First-principles data

- α-elemental iron, (001) biaxial strain, ε = -2%: DFT (PBE) (remark: doubtful) energy difference ΔE with respect to the unstrained lattice 7.496 meV/atom
- WAl12 in Im-3: DFT (PBEsol) V/N 16.5 A^3/atom
- ZnSnO₂ in P2₁/m: rSCAN electron effective mass m* 0.47 m_e
- AlIn₄P₅ in R3m, -2% uniaxial strain parallel to [0001]: PET-OMat-S+D3(BJ) (machine-learned potential) energy difference ΔE with respect to the unstrained lattice 3.527 meV/atom, uniaxial stress (tension positive) -2.267 GPa
- W2Mo2Se7Te in P3m1: PBE+D3(BJ) V/N 20.3 A^3/atom
- RuMoN2 in P-3m1: PBE+SOC computed band gap Eg 0.00 eV
- AgTaO3 in P4/mbm, on the lattice of NaTaO3: DFT (PBE) direction-averaged optical dielectric constant 6.886, orientationally averaged refractive index in the long-wavelength limit 2.624
- ScInCu₂O₄ in P-3m1: DFT (LDA) enthalpy of formation -2.04 eV per atom
- Cu₅Ni in C2/m, (001) biaxial strain, ε = -2%: DFT (r2SCAN) longest Ni–neighbour distance in the first coordination sphere 2.532 Å, lattice strain Δd/d0 of the (001) planes 1.456 %
- BaCdOS in R3m, on the lattice of BaSrOS: DFT (PBE) computed smallest direct gap 1.599 eV
- Sn2GeSeTe2 in P-3m1, -1.5% biaxial strain in the (10-10) plane: DFT (PBE) V/N 28.5 A^3/atom
- 2H-tin(IV) sulfide in P-3m1, (0001) biaxial strain, ε = -2.4%: PBE+D3(BJ) lattice strain Δd/d0 of the (0001) planes 1.979 %
- SnVS₄ in P-3m1, +1% uniaxial strain parallel to [1-100]: PBE+D3(BJ) mean transverse strain ε_trans -0.300 %
- zirconium oxide (ZrO₂) in P4₂/nmc: DFT (LDA) V/N 10.7 A^3/atom; vs measured: volume = 11.13 Å³/atom (diffraction)
- Al2AsSb in R3m, +2.4% biaxial strain in the (10-10) plane, other dimensions held: DFT (LDA) lowest zone-center optical phonon frequency (negative if imaginary) 64.46 1/cm
- NbHfO₄ in R-3m, +3.6% uniaxial strain parallel to [0001]: DFT (r2SCAN) electronic DOS in a window of about ±0.2 eV centered on the Fermi energy 0.846 states/eV per atom, energy difference ΔE with respect to the unstrained lattice 6.205 meV/atom, uniaxial stress (tension positive) 6.256 GPa